crystal	space group	case	method	remark	work function [eV]	measured
FeB-type hafnium monosilicide (100) surface	Pnma	10.4 Å thick film	rVV10	-	3.24	-
B2 OsHf (110) surface	-	4.6 Å thick film	PBEsol	-	4.41	-
rock salt hafnium nitride (001) surface	Fm3̄m	13.6 Å thick film	PBEsol	-	2.41	HfN (Fm-3m): work function = 3.7 eV
zinc oxide	-	(10-10) film, ~11 Å thick, outermost Zn replaced by Mn	PBE	-	3.83	-
B20 ruthenium monosilicide (001) surface	-	4.7 Å thick film	rSCAN	-	4.65	-
Cu3Ti-type SnCu₃ (100) surface	-	8.5 Å thick film	LDA	-	4.88	-
InNi₂Zr₂ (100) surface	P4/mbm	7.1 Å thick film	PBEsol	-	3.80	-
ruthenium (111) surface	Fm3̄m	11.0 Å thick film	PBE	-	4.92	Ru (P63/mmc): work function = 4.52 eV (mean of literature values, surface cleanliness less certain)
umangite (Cu₃Se₂)	-	(100) face, 9.6 Å thick film	r2SCAN	-	5.66	-
ordered Hf₀.₅Zr₀.₅N (112̄0) surface	P6̄m2	4.7 Å thick film	vdW-DF-C09	-	3.23	-
Mo₂ZrN₃ (010) surface	Cmc2₁	15.0 Å thick film	r2SCAN	-	3.94	-
ZnIn2S4	-	Se substituting for S (next to 3 Zn) in a sheet, 1 in 16	PBE	doubtful	6.43	-
L11 CuPt (112̄0) surface	-	6.8 Å thick film	PBE	-	4.65	-
CuCoSi₂ (010) surface	Pmn2₁	10.3 Å thick film	PBEsol	-	4.78	-
ordered W₀.₅Mo₀.₅O₂	-	Nb_Mo center in a sheet, 1 in every 6 substituted	AM05	-	6.57	-
pilsenite (Bi4Te3)	R-3m	(11-20) surface, 6.7 Å film	HSEsol	doubtful: the step to a band edge, which was taken from another method's bands, may not hold here	4.56	-
gamma-CuTi-type AgZr (110) surface	-	4.9 Å thick film	r2SCAN	-	4.00	-
Al₂CuNi (110) surface	P4/mmm	8.3 Å thick film	LDA	-	4.86	-
WS2	Pmn21	sheet, 2 layers	rev-vdW-DF2	-	5.80	WS2 (P63/mmc): work function = 4.9 eV (monolayer, doped)
B2 AgMg (110) surface	-	9.3 Å thick film	PBE	-	3.99	-
Fe₂BaS₃ (110) surface	Cmcm	13.6 Å thick film	PBE	doubtful	3.42	-
CuCo (101̄0) surface	P6₃/mmc	8.5 Å thick film	PBEsol	-	4.90	-
MoW₂Si₆ (001) surface	C222	6.6 Å thick film	HSEsol	-	4.49	-
MoGeSi	I4mm	(110) surface, 11.6 Å film	r2SCAN	-	4.16	-
MoWN (112̄0) surface	R3m	5.7 Å thick film	r2SCAN	-	4.09	-
hexagonal molybdenum phosphide (112̄0) surface	-	8.0 Å thick film	RPBE	-	4.40	-
YFe2Si2	I4/mmm	(100) surface, 9.8 Å film	r2SCAN	doubtful	4.43	-
ordered BiSbS₁.₅Te₁.₅	-	Hf_Sb center (site 1 of 2) in a sheet, 1 in every 4 substituted	PW91	doubtful	4.57	-
hafnium tritelluride	-	V_Te× center (next to 4 Hf) in a sheet, 32-atom supercell	PBE	doubtful	4.97	-
fcc copper (111) surface	-	16.8 Å thick film	PBE	-	4.75	work function = 4.94 eV (fcc, (111) face, photoemission spectral width with He I)
NbTiO₄ (010) surface	Cmmm	10.2 Å thick film	WC	-	4.31	-
rutile-type tungsten dioxide (100) surface	-	12.5 Å thick film	WC	-	5.93	WO2 (P21/c): work function = 4.95 eV